With HSEsol, we obtain for AgAuHf$_8$Ir$_2$ (space group I4/mmm) a volume of 19 A^3/atom. Calculations on MoNTi (space group P4/nmm) with LDA yield a volume of 11 A^3/atom. Calculations on tialite (aluminium titanate) with PET-OMat-S (machine-learned potential) yield a volume of 10 A^3/atom. With PBEsol, we obtain for GaIn$_2$P$_3$ (space group I-4m2) (at 1 gigapascals) a volume of 23 A^3/atom. With HSE06, we obtain for LiS$_3$V (space group P1) a volume of 23 A^3/atom. Calculations on AgCuIn2Se4 (space group I-4) (at 4 GPa) with PBE0-1/3 yield a volume of 25 A^3/atom. With PBEsol, we obtain for strontium nitride (space group C2/m) a volume of 21 A^3/atom. Calculations on NaBeAs (space group P63/mmc) with PBEsol yield a volume of 19 A^3/atom. In the lab, NaBeAs (P63/mmc) shows a volume of 18.85 Å³/atom (diffraction). Calculations on L12 NbRu$_3$ (space group Pm-3m) (under uniaxial strain of +2% in the [001] direction) with HSE06 yield a volume of 14 A^3/atom. Calculations on Cu$_2$Mg$_3$Tl (space group P4/mmm) with PET-OMAD-S (machine-learned potential) yield a volume of 18 A^3/atom. With PBEsol, we obtain for Mg6HfO8 (space group Fm-3m) a volume of 10 A^3/atom. Calculations on CdMgSe$_3$Zn (space group P1) with MACE-MPA-0+D3(BJ) (machine-learned potential) yield a volume of 26 A^3/atom. With optB88-vdW, we obtain for Bi$_2$GeSe$_6$Si (space group P31m) a volume of 29 A^3/atom. Calculations on HfGe2 (space group P6222) with rev-vdW-DF2 yield a volume of 18 A^3/atom. In experiments on HfGe2 (Cmcm), the volume is 18.03 Å³/atom (diffraction). With HSE06, we obtain for CdO$_{10}$Ti$_4$Zn (space group Amm2) a volume of 14 A^3/atom. With r2SCAN+D3(BJ)-ATM, we obtain for AlBaCdPt$_2$ (space group I-4m2) a volume of 22 A^3/atom.